Computed values

At the DFT-PBEsol level, Nb2Os3Sn2 [R3m] (-3% uniaxial strain along [0001], other dimensions held) shows a ΔE vs. the undeformed cell of 19.13 meV atom⁻¹ and a σ_uniaxial (tensile > 0) of -11.79 GPa.

According to DFT-r2SCAN, MgAg2Zn6 [C2/m] has a theoretical density of 7.489 g/cm³, an average nearest-neighbor distance of 2.637 angstrom, a lattice parameter a of 7.538 angstrom, a unit-cell edge length b of 4.576 angstrom, a unit cell dimension c of 8.216 angstrom and an interaxial angle β in the conventional cell of 98.35 °.

According to DFT-r2SCAN, Al2 B2 P3 Sb1 [P3m1, #156] has a theoretical density of 3.431 g/cm³, an average nearest-neighbor distance of 2.159 angstrom, a lattice parameter a of 3.273 angstrom, a unit cell dimension c of 15.14 angstrom and an average distance from the Sb site to its 4 nearest neighbors of 3.115 angstrom.

At the DFT-HSE06 level, Sr2ScAuO6 [Fm-3m] (at 3 GPa) shows a calculated lowest direct bandgap of 3.395 eV.

According to rev-vdW-DF2, Cu1 Pt6 Sb1 [I4/mmm, #139] has a calculated energy band gap of 0.0 eV.

According to r2SCAN+D3(BJ), C₁₂H₁₄N₄O₂ [P2₁/c, #14] (pressure: 3 GPa) has a volume per atom of 8 A^3/atom. Experiment gives C12H14N4O2 (P21/c) at ambient pressure a volume of 9.33 Å³/atom (288 K, diffraction).

According to SevenNet-0 (machine-learned potential), Al4 Ni1 Ti1 [I2₁2₁2₁, #24] has a max. Γ phonon freq. (computed cell) of 366.3 cm⁻¹ and an energy relative to the ordered F222 structure of -74.89 meV atom⁻¹.

According to HISS, Au5 Mo1 [P2/m, #10] ((001) plane strained biaxially by -1.6%) has a net magnetic moment μ of 0.0 μB/atom.

According to DFT-PBEsol, Pr2Ru2Al2C [C2/m] has a net magnetic moment μ of 0.6 μB/atom.

According to AM05, Rb2NiF4 [I4/mmm] (spins up-up-down) has a net magnetic moment μ of 0.1 μB/atom.

At the MACE-MPA-0 (machine-learned potential) level, Pb2HgZnSe4 [Pmmm] (remark: without LO-TO splitting) shows a highest Γ-point phonon frequency of 145 cm⁻¹.

At the DFT-PBEsol level, Ag3 P11 [Cm, #8] ((001) plane strained biaxially by -4.5%) shows a mh* (harmonic average over directions) of 0.291 mₑ, a ΔE vs. the undeformed cell of 33.51 meV atom⁻¹ and a mean in-plane stress (negative in compression) of -6.199 GPa.

At the mTASK level, Cl6 K1 V1 [F4̄3m, #216] (-1% [111] uniaxial strain) (remark: doubtful: the differences between the cells may be largely numerical noise or rounding) shows a calculated energy band gap of 1.6 eV.

At the DFT-HSE06 level, Al1 As1 S2 [P2/c, #13] shows a density of states within about 0.2 eV of the Fermi energy of 0.114 states/eV per atom.

According to M08-HX, Na2SiSe3 [Cmc21] (-0.5% biaxial strain in the (001) plane) has a calculated lowest direct bandgap of 5.377 eV.

At the DFT-PBEsol level, Ga5 Mn2 [P4/mbm, #127] ((001) plane strained biaxially by -3%) shows a volume per atom of 13 A^3/atom. As measured, unstrained Ga5 Mn2 (P4/mbm) has a volume of 15.19 Å³/atom (293 K, diffraction).

According to DFT-HSE06, Hf1 Mo1 Se8 Sn2 [C2/m, #12] has a largest single-site spin moment (m_max) of 1.660 μ_B.

At the r2SCAN+rVV10 level, S3 Sb4 [R3̄m, #166] ((0001) plane strained biaxially by -1%) shows a strain perpendicular to the (0001) plane of 2.177 %.

At the EAM (force field) level, Ag8 Al1 [I4/mmm, #139] shows a stiffness matrix element C44 of 44.63 GPa, a VRH Poisson's ratio of 0.364, a speed of sound (longitudinal, polycrystalline) of 3.804 km s⁻¹, a speed of sound (shear waves, polycrystal) of 1.758 km s⁻¹ and a Debye temperature from elastic constants of 229.3 K.

According to DFT-r2SCAN, C1 Co1 Fe2 La1 [P4/mmm, #123] (remark: doubtful: two programs disagree under PBEsol) has a net magnetic moment μ of 1.2 μB/atom.

According to DFT-HSE06, Ge1 Lu1 Zn1 [P6₃/mmc, #194] (at the lattice parameters of LaZnGe) has a density of states within about 0.2 eV of the Fermi energy of 0.373 states/eV per atom.

According to DFT-PBEsol, TiGeO4 [C2/m] (C2/m order with 25% unlike pairs) has a threshold energy for strong absorption (10 per micrometer) of 3.229 eV, a reflectance at 589 nm of 18.57 %, a refractive index at 589 nm of 2.514, an optical constant k at λ = 589 nm of 0.000, a refractive index at 193 nm of 2.301 and an optical constant k at λ = 193 nm of 0.974.

According to DFT-HSE06, BaRhCoSn2 [P4/nmm] (remark: doubtful: it includes the strain energy of another functional's geometry) has a formation energy of -0.3 eV/atom.

At the DFT-PBEsol level, BiTe [Fm-3m] shows a formation energy of -0.1 eV/atom. Measurements on BiTe (P-3m1) find a formation enthalpy of -34 kJ/mol (298 K, EMF of concentration cells).